Calculated properties

We ran LAK on TaNb2N3 (space group Immm) and found that its density of states N(E) averaged over approximately EF ± 0.2 eV is 0.442 states/eV per atom.
When Sr₃ZrHf₂O₉ (strontium zirconium hafnium oxide) (space group P4/mmm) ((110) biaxial strain, ε = -1.5%) is calculated with DFT (r2SCAN), the strain energy is 7.248 meV per atom and the avg. in-plane stress (+ = tension) is -5.472 GPa.
We ran PBE+rVV10L on a sheet of CuZn2I6 (remark: doubtful) and found that its total magnetic moment per atom is 0.1 μB/atom.
We ran DFT-PBEsol on Hf₃Ni₂Si₃ (hafnium nickel silicide) (space group Cmcm) ((010) biaxial strain, ε = -0.8%) and found that its volume per atom is 15 A^3/atom. Measurements on unstrained Hf3Ni2Si3 (Cmcm) find a volume of 15.35 Å³/atom (diffraction).
We ran DFT-PBEsol on BaHg2As2 (space group I4/mmm) (+2.4% uniaxial strain along [110], other dimensions held) and found that its density of states N(E) averaged over approximately EF ± 0.2 eV is 0.401 states/eV per atom, its strain energy is 2.642 meV per atom and its applied uniaxial stress (σ > 0 for tension) is 1.427 GPa.
When L12 Pd3Fe (space group Pm-3m) is calculated with LDA (VWN), the total magnetic moment per atom is 1.1 μB/atom. As measured, it has a saturation moment per atom of 1.147 μB (experimental moment per unit cell).
We ran SevenNet-0 (machine-learned potential) on Ag2SiF6 (space group Fm-3m) and found that its Voigt–Reuss–Hill shear modulus is 5.88 GPa, its Young's modulus E in the Hill approximation is 16.31 GPa, its C11 is 32.36 GPa, its C12 is 19.95 GPa, its C44 is 5.67 GPa and its ν (Hill average) is 0.387.
We ran DFT-PBE on rhombohedral perovskite Cl₃CsGe ((0001) biaxial strain, ε = +1.5%) and found that its strain energy is 0.498 meV per atom and its avg. in-plane stress (+ = tension) is 0.211 GPa.
When Ni2AuSn (space group P4/mmm) (+1.2% biaxial strain in the (001) plane) is calculated with DFT (r2SCAN), the volume per atom is 15 A^3/atom.
We ran MACE-MPA-0 (machine-learned potential) on IrO₂ (iridium oxide) (space group Pa-3) and found that its formation energy from the elements is -0.9 eV/atom. As measured, IrO2 (P42/mnm) has a formation enthalpy of -241.5 kJ/mol, or -0.8343 eV/atom (298 K).
When monoclinic InSe ((010) biaxial strain, ε = +2.25%) is calculated with HSE06@PBE, the theoretical E_gap is 0.9 eV. As measured, unstrained InSe (phase not stated) has a band gap of 1.2 eV.
When Ba₃TaTi₂O₉ (barium tantalum titanium oxide) (space group P4/mmm) (-1.5% uniaxial deformation along [110]) is calculated with DFT-PBE (remark: doubtful), the density of states N(E) averaged over approximately EF ± 0.4 eV is 0.195 states/eV per atom.
We ran DFT-PBE on LaYSc₂O₆ (lanthanum yttrium scandium oxide) (space group P-6m2) (+2% uniaxial deformation along [1-100]) and found that its length of lattice vector a is 3.725 angstrom, its length of lattice vector c is 24.64 angstrom, its D_calc is 4.703 g/cc, its ⟨dNN⟩ is 2.128 angstrom, its minimum first-shell distance around Y is 2.326 angstrom and its distance from yttrium to the furthest atom in its first coordination sphere is 2.363 angstrom.
When LuGaO₃ (lutetium gallium oxide) (space group P6₃/mmc) (-3.6% uniaxial deformation along [1-100]) is calculated with DFT-PBEsol, the lowest zone-center optical phonon frequency (negative if imaginary) is 70.54 cm⁻¹.
When the Pt-Ag compound PtAg (space group P-6m2) (+2.25% uniaxial deformation along [0001], cell otherwise fixed) is calculated with AM05, the density of states N(E) averaged over approximately EF ± 0.2 eV is 0.394 states/eV per atom, the avg. Fermi velocity vF is 8.712 10⁵ m/s, the strain energy is 6.894 meV per atom and the applied uniaxial stress (σ > 0 for tension) is 6.206 GPa.
When YCl (yttrium chloride) (space group R-3m) (constrained to the ZrCl lattice) is calculated with PBE+D3(BJ), the DOS(EF) is 1.169 states/eV per atom and the avg. Fermi velocity vF is 1.673 10⁵ m/s.
When Nb₂Cd₃P₄ (niobium cadmium phosphide) (space group P-43m) (constrained to the Nb₂Cd₃As₄ lattice) is calculated with DFT (LDA), the density of states N(E) averaged over approximately EF ± 0.2 eV is 0.731 states/eV per atom.
We ran DFT-PBE on ErFe₄C₄ (erbium iron carbide) (space group P4₂/nmc) and found that its length of lattice vector a is 4.842 angstrom and its length of lattice vector c is 6.905 angstrom.
When ordered Hg₀.₅Zn₀.₅S (space group Cm) (-3% uniaxial deformation along [010]) is calculated with DFT-PBEsol, the directionally averaged hole effective mass (harmonic mean) is 0.180 m0, the strain energy is 4.005 meV per atom and the applied uniaxial stress (σ > 0 for tension) is -1.877 GPa.
When ordered Sn₀.₅Ge₀.₅ (space group P6₃/mmc) is calculated with DFT (r2SCAN), the volume per atom is 24 A^3/atom.
We ran DFT-PBEsol on alpha-Cr₂O₃ ((11-20) biaxial strain, ε = +0.5%) and found that its volume per atom is 9 A^3/atom. Measurements on unstrained Cr2O3 (R-3c) find a volume of 9.64 Å³/atom (diffraction).
When S₂Sc₂Se (space group P-3m1) is calculated with DFT (LDA) (remark: without LO-TO splitting), the ω_max(Γ) is 381 cm⁻¹.
When IrCoSi2 (space group P21) (+2.4% biaxial strain in the (001) plane) is calculated with MACE-MPA-0+D3(BJ) (machine-learned potential), the strain energy is 15.58 meV per atom and the avg. in-plane stress (+ = tension) is 8.473 GPa.
We ran Stillinger-Weber (force field) on Cd2Zn3S3Te2 (space group R3m) (-0.5% biaxial strain in the (11-20) plane) and found that its volume per atom is 25 A^3/atom.